Computed values

When rutile SnO2 (P42/mnm) (-2.4% biaxial strain in the (001) plane) is calculated with DFT (r2SCAN), the mean atomic volume is 11.7 Å3/atom. In the lab, unstrained SnO2 (P42/mnm) shows a volume of 11.91 Å³/atom (diffraction).

When B2 RhAl (Pm-3m) (at 3 GPa) is calculated with DFT (r2SCAN), the mean atomic volume is 13.0 Å3/atom.

When rhombohedral Al$_4$C$_3$ (R-3m, No. 166) (under an applied pressure of 8 GPa) is calculated with AM05, the mean atomic volume is 11.0 Å3/atom. In the lab, Al4C3 (R-3m) at ambient pressure shows a volume of 11.42 Å³/atom (diffraction).

When zircon-type LuPO$_4$ is calculated with DFT-PBEsol, the mean atomic volume is 11.5 Å3/atom. Measurements on it find a volume of 11.40 Å³/atom (diffraction).

When Na5Li3Te4 (P-43m) is calculated with DFT-PBEsol, the mean atomic volume is 28.5 Å3/atom.

When face-centered cubic Al is calculated with DFT-PBEsol, the mean atomic volume is 16.2 Å3/atom. In the lab, it shows a volume of 16.41 Å³/atom (diffraction).

We ran GFN1-xTB (tight binding) on zinc blende BAs (under biaxial strain of -2.4% in the (111) plane) and found that its mean atomic volume is 12.5 Å3/atom. In the lab, unstrained BAs (F-43m) shows a volume of 13.63 Å³/atom (diffraction).

When rhombohedral TiBaO$_3$ (under biaxial strain of +0.5% in the (0001) plane) is calculated with DFT (r2SCAN), the mean atomic volume is 13.1 Å3/atom. In experiments on unstrained TiBaO3 (R3m), the volume is 12.83 Å³/atom (diffraction).

We ran DFT-PBEsol on TiHfN$_2$ (R3m, No. 160) and found that its mean atomic volume is 13.1 Å3/atom.

We ran DFT-PBEsol on AuBaAs (P6$_3$/mmc, No. 194) and found that its mean atomic volume is 26.5 Å3/atom.

We ran DFT-PBEsol on AlGaN$_2$ (R-3m, No. 166) and found that its mean atomic volume is 8.9 Å3/atom.

We ran DFT-PBEsol on Al$_2$NP (R-3m, No. 166) and found that its mean atomic volume is 11.8 Å3/atom.

When YKTe$_2$ (R-3m, No. 166) is calculated with DFT-PBEsol, the mean atomic volume is 34.2 Å3/atom.

We ran PBE+SOC on Mo3Ag (Pm-3m) and found that its mean atomic volume is 15.9 Å3/atom.

When BaGe (Cmcm, No. 63) is calculated with DFT-PBE, the mean atomic volume is 34.0 Å3/atom. Measurements on it find a volume of 32.45 Å³/atom (diffraction).

When AuAg2Sn (P-6m2) is calculated with DFT (r2SCAN), the mean atomic volume is 19.5 Å3/atom.

We ran DFT (LDA) on W$_3$Nb (P4/mmm, No. 123) and found that its mean atomic volume is 15.8 Å3/atom.

When AlInN$_2$ (R-3m, No. 166) (under biaxial strain of -1% in the (0001) plane) is calculated with PET-OMat-S (machine-learned potential), the mean atomic volume is 10.5 Å3/atom.

When Li$_4$Cl$_3$F (Pm-3m, No. 221) is calculated with DFT (LDA), the mean atomic volume is 13.7 Å3/atom.

When HgTe (F-43m) (at 8 GPa) is calculated with Stillinger-Weber (force field), the mean atomic volume is 28.9 Å3/atom. In experiments on HgTe (F-43m) at ambient pressure, the volume is 33.70 Å³/atom (diffraction).

When Mo2AsP (P-6m2) is calculated with PBEsol+SOC, the mean atomic volume is 14.9 Å3/atom.

When AlBNP (P3m1, No. 156) (under an applied pressure of 4 GPa) is calculated with PET-OMat-S+D3(BJ) (machine-learned potential), the mean atomic volume is 11.1 Å3/atom.

When ZrN (P6$_3$/mmc, No. 194) is calculated with DFT-PBE, the mean atomic volume is 12.1 Å3/atom. Experiment gives ZrN (Fm-3m) a volume of 11.99 Å³/atom (diffraction).

When diamond cubic Sn (under an applied pressure of 6 GPa) is calculated with GFN1-xTB (tight binding), the mean atomic volume is 31.6 Å3/atom. In the lab, Sn (Fd-3m) at ambient pressure shows a volume of 34.19 Å³/atom (diffraction).

When face-centered cubic Pt is calculated with GFN1-xTB (tight binding), the mean atomic volume is 17.3 Å3/atom. Measurements on it find a volume of 15.08 Å³/atom (diffraction).

When rock salt SrS (-1.2% strain applied along the [111] axis) is calculated with DFT (LDA), the mean atomic volume is 25.6 Å3/atom. In the lab, unstrained SrS (Fm-3m) shows a volume of 27.26 Å³/atom (diffraction).

We ran PET-MAD-S 1.6 (machine-learned potential) on cubic ScN (+2.4% strain applied along the [110] axis) and found that its mean atomic volume is 11.4 Å3/atom. Experiment gives unstrained ScN (Fm-3m) a volume of 11.39 Å³/atom (diffraction).

We ran DFT-PBE on Al$_2$CaGe$_2$ (P-3m1, No. 164) and found that its mean atomic volume is 22.0 Å3/atom. Experimentally, Al2CaGe2 (P-3m1) has a volume of 21.68 Å³/atom (293 K, diffraction).

When InY$_2$N$_3$ (P-3m1, No. 164) is calculated with DFT-PBE, the mean atomic volume is 14.1 Å3/atom.

When Zn$_2$SrAs$_2$ (P-3m1, No. 164) is calculated with DFT-PBEsol, the mean atomic volume is 21.9 Å3/atom.

When SiSn (P6$_3$mc, No. 186) (under biaxial strain of +1.5% in the (0001) plane) is calculated with GFN1-xTB (tight binding), the mean atomic volume is 28.1 Å3/atom.

We ran DFT-PBEsol on rock salt MgS and found that its mean atomic volume is 17.4 Å3/atom. In the lab, it shows a volume of 17.61 Å³/atom (diffraction).